Simulation summary

| crystal | symmetry | functional | volume [Å³/atom] | experiment |
|---|---|---|---|---|
| Bi4Si3S12 | I-43d | r2SCAN+rVV10 | 24.5 | - |
| AuAgCuNa2KAs2 | P-1 | DFT (r2SCAN) | 22.7 | - |
| BiYO4 | P4/nbm | hybrid DFT (HSE06) | 13.0 | - |
| K2W2O7 | P21212 | DFT (r2SCAN) | 14.6 | K2W2O7 (P21/c): volume 14.36 Å³/atom (diffraction) |
| GeAs | R-3m | DFT (r2SCAN) | 22.7 | - |
| AgRhMg2Sb2 | P-42m | r2SCAN+rVV10 | 20.6 | - |
| Bi2SF4 | C2/m | r2SCAN+rVV10 | 16.1 | - |
| Ru5Ba6CsO18 | P-3m1 | r2SCAN+rVV10 | 15.6 | - |
| In3SbTe2 | P-3m1 | r2SCAN+rVV10 | 28.9 | - |
| Ga2Al7As9 | P63cm | HSEsol | 22.5 | - |
| Nb2BC | Cmcm | DFT-PBEsol | 11.3 | - |
| Mg4Sb2O9 | P-3c1 | hybrid DFT (HSE06) | 10.8 | - |
| CF | P-3m1 | r2SCAN+rVV10 | 8.1 | CF (I41/a): volume 12.62 Å³/atom (125 K, diffraction) |
| Be19MgS20 | Cc | DFT (r2SCAN) | 15.6 | - |
| CdGe2O5 | C2/c | DFT (r2SCAN) | 11.3 | - |
| CrCaBa2O6 | Ima2 | r2SCAN+U | 16.2 | - |